Calculated properties

We ran r2SCAN+rVV10 on As5 O5 Sc9 [P4/n, tetragonal] and found that its volume per atom is 16.6 Å3/atom.
When B2 ZrPd [Pm$\bar{3}$m, cubic] is calculated with r²SCAN, the volume per atom is 18.6 Å3/atom.
We ran r2SCANh on TlY7Ta24N48 [Cm] and found that its volume per atom is 11.3 Å3/atom.
We ran r²SCAN on Ga2 Ge4 Mn6 Sc1 [P$\bar{6}$m2, hexagonal] and found that its volume per atom is 14.9 Å3/atom.
When Mg2SiO4 [Fd-3m] is calculated with HSE06, the volume per atom is 9.3 Å3/atom. When it is measured, the volume is 9.36 Å³/atom (diffraction).
We ran r²SCAN on N4 Sc2 Zr3 [Immm, orthorhombic] and found that its volume per atom is 13.1 Å3/atom.
We ran r²SCAN on F4 Nb1 [I4/mmm, tetragonal] and found that its volume per atom is 13.6 Å3/atom.
When TlNbO4 [P2/c] is calculated with r²SCAN, the volume per atom is 12.8 Å3/atom.
We ran r²SCAN on Al1 Cr1 O3 [R$\bar{3}$, rhombohedral] and found that its volume per atom is 9.1 Å3/atom.
When Cu1 Na1 Te1 [P4/nmm, tetragonal] is calculated with r2SCAN+rVV10, the volume per atom is 22.1 Å3/atom. Experimentally, it has a volume of 22.73 Å³/atom (diffraction).
When Ti3Re2OsSi3 [Amm2] is calculated with r²SCAN, the volume per atom is 14.2 Å3/atom.
When Al2 B2 Co3 [Cmmm, orthorhombic] (spin polarization neglected) is calculated with r²SCAN, the volume per atom is 9.6 Å3/atom.
We ran r²SCAN on Co1 Nb1 V1 [Amm2, orthorhombic] and found that its volume per atom is 13.9 Å3/atom.
When Ca2 Gd1 O3 [Immm, orthorhombic] is calculated with r2SCAN+rVV10, the volume per atom is 13.8 Å3/atom.
When Cd3 Hg5 [C2/m, monoclinic] is calculated with r2SCAN+rVV10, the volume per atom is 23.1 Å3/atom.
We ran r2SCAN+rVV10 on Hg3 S4 Te1 Zn2 [Imm2, orthorhombic] and found that its volume per atom is 24.2 Å3/atom.
We ran r2SCAN+rVV10 on Ba2CaAs2 [Cmcm] and found that its volume per atom is 35.1 Å3/atom.
When Ag16Hg8FeSn7Se8S24 [Cm] is calculated with r2SCAN+rVV10, the volume per atom is 24.7 Å3/atom.
We ran r2SCAN+rVV10 on Ge4TeSe3 [Pmn21] and found that its volume per atom is 24.2 Å3/atom.
When Zr36Be [C2] (no spin) is calculated with r²SCAN, the volume per atom is 23.2 Å3/atom.
We ran r2SCANh on RbBiTe2 [R-3m] and found that its volume per atom is 38.9 Å3/atom.
We ran r²SCAN on Er1 Pd1 Sn1 [P$\bar{6}$2m, hexagonal] and found that its volume per atom is 21.1 Å3/atom.
We ran r2SCAN+rVV10 on Cd1 Cs1 N3 O6 [R3, rhombohedral] and found that its volume per atom is 14.3 Å3/atom. As measured, it has a volume of 14.77 Å³/atom (diffraction).
When La3PtSn [Pnma] is calculated with r²SCAN, the volume per atom is 31.4 Å3/atom.
When Ba8 Ir1 O32 Sr23 [Pmmm, orthorhombic] is calculated with PBE0, the volume per atom is 18.1 Å3/atom.
When Ag2 Mg1 Se4 Si1 [I$\bar{4}$, tetragonal] is calculated with HSE06, the volume per atom is 25.3 Å3/atom.
We ran r2SCAN+rVV10 on In5P3Te3 [Cm] and found that its volume per atom is 29.9 Å3/atom.
When Na1 Pr1 Te2 [Fd$\bar{3}$m, cubic] is calculated with r2SCAN+rVV10, the volume per atom is 33.3 Å3/atom. Experiment gives it a volume of 33.19 Å³/atom (diffraction).
When Fe1 Pd1 Sb6 [Pn$\bar{3}$, cubic] is calculated with r2SCAN+rVV10, the volume per atom is 24.4 Å3/atom.
When As1 Sc5 Te5 [Cm, monoclinic] is calculated with r²SCAN, the volume per atom is 26.6 Å3/atom.
We ran r2SCAN+rVV10 on Al2 P1 Sb1 [R3m, rhombohedral] and found that its volume per atom is 24.6 Å3/atom.
We ran r²SCAN on Cu6 Si2 Zr1 [P$\bar{3}$m1, trigonal] and found that its volume per atom is 13.1 Å3/atom.